Simulation summary

formula; space group; theory; cell volume per atom [Å³/atom]; experiment
γ-CuBr; F-43m; LAK; 24.1; volume = 23.03 Å³/atom (diffraction)